Simulation summary

## ordered Hf₀.₅Zr₁.₅CSi in Pm, monoclinic
MACE-MPA-0 (machine-learned potential) results
E_f: -0.4 eV/atom

## ordered In₀.₅Ga₀.₅Se in R3m, rhombohedral
PET-MAD-S 1.6+D3(BJ) (machine-learned potential) results
E_f: -0.7 eV/atom

## PbGeCSi in R3m
GGA-PBEsol results
E_f: 0.6 eV/atom

## Hf1 S1 Se1 in P2/m, monoclinic
PBE+D3(BJ) results
E_f: -1.5 eV/atom

## B20 CoGe in P213
MACE-MPA-0 (machine-learned potential) results
E_f: -0.2 eV/atom

## ReSTe in F-43m
LDA results
remark: doubtful: it includes the strain energy of another functional's geometry
E_f: -0.5 eV/atom

## BiCrS2Br2 in Pmm2
SevenNet-l3i5 (machine-learned potential) results
remark: doubtful: it includes the strain energy of another functional's geometry
E_f: -0.6 eV/atom

## Hf2 N6 Ta3 Zr1 in P3m1, trigonal
r²SCAN results
E_f: -1.5 eV/atom

## Hf2 O9 Pb3 Ti1 in Cm, monoclinic
GGA-PBE results
E_f: -2.5 eV/atom

## ordered InSe₀.₅S₀.₅ in R3m, rhombohedral
LDA results
remark: doubtful: it includes the strain energy of another functional's geometry
E_f: -0.5 eV/atom

## Ni1 O4 Pt1 in C2/m, monoclinic, sheet, layer number N = 1
LDA results
remark: doubtful: it includes the strain energy of another functional's geometry
E_f: -0.8 eV/atom

## Hf2 Pt1 S8 Zr1 in P1̄, triclinic
PBE+D3(BJ) results
E_f: -1.3 eV/atom

## N2 Ru1 Zr1 in R3̄m, rhombohedral
GGA-PBEsol results
E_f: -0.9 eV/atom

## ordered Ta₀.₅Nb₀.₅MoAs₄ in Cm, monoclinic
SCAN results
remark: doubtful: it includes the strain energy of another functional's geometry
E_f: -0.4 eV/atom

## Mo2 S5 Se3 Sn1 Ta1 in P3m1, trigonal
PBE+D3(BJ) results
E_f: -0.7 eV/atom

## hexagonal diplatinum silicide
SevenNet-0 (machine-learned potential) results
E_f: -0.6 eV/atom
observed: Pt2Si (I4/mmm): formation enthalpy -213 kJ/mol, or -0.737 eV/atom (298 K)

## Bi3 Sb1 Se1 Te5 in Cm, monoclinic
rVV10 results
E_f: -0.2 eV/atom

## Ag1 Au2 Cu1 Li4 O4 in Fmm2, orthorhombic
GGA-PBEsol results
E_f: -1.1 eV/atom

## ordered Cd₀.₂₅Zn₀.₇₅S₀.₅Se₀.₅ in P3m1, trigonal
GGA-PBE results
remark: doubtful: it includes the strain energy of another functional's geometry
E_f: -0.7 eV/atom

## Ba2SrZr2Nb2O12 in R-3m
GGA-PBE results
remark: doubtful: it includes the strain energy of another functional's geometry
E_f: -3.0 eV/atom

## Ge2 Li2 Mg1 Sn1 in R3m, rhombohedral
GGA-PBE results
E_f: -0.2 eV/atom

## Ag3 Cu3 Sn2 in Pm, monoclinic
SevenNet-0 (machine-learned potential) results
E_f: 0.0 eV/atom

## ordered CdInAl₀.₅Ga₀.₅O₄ in R3m, rhombohedral
GGA-PBEsol results
E_f: -1.7 eV/atom

## ordered Mg₀.₅Zn₀.₅H₂O₂ in P2/m, monoclinic, sheet, layer number N = 1
PBE+D3 results
remark: doubtful: it includes the strain energy of another functional's geometry
E_f: -1.4 eV/atom

## InAs in Pa-3
r²SCAN results
E_f: -0.3 eV/atom
observed: InAs (F-43m): formation enthalpy -60 kJ/mol, or -0.31 eV/atom (298 K, thermochemical tables)

## AuGe2 in Fm-3m
GGA-PBEsol results
E_f: 0.0 eV/atom

## Au1 Co1 Si2 in Pmn2₁, orthorhombic
GGA-PBE results
E_f: -0.1 eV/atom

## Bi1 I12 Sb3 in R3, rhombohedral
PBE+D3(BJ) results
E_f: -0.7 eV/atom

## Ge1 Si1 Ta1 in P3₂12, trigonal
r²SCAN results
remark: doubtful: it includes the strain energy of another functional's geometry
E_f: -0.3 eV/atom

## Lu1 Se4 V1 in I4₁/amd, tetragonal
LAK results
remark: doubtful: it includes the strain energy of another functional's geometry
E_f: -1.0 eV/atom

## As1 Ga1 In2 P2 in Imm2, orthorhombic
r²SCAN results
remark: doubtful: it includes the strain energy of another functional's geometry
E_f: -0.4 eV/atom

## Nb1 O4 V1 in Pmn2₁, orthorhombic
r2SCAN+rVV10 results
remark: doubtful: it includes the strain energy of another functional's geometry
E_f: -2.9 eV/atom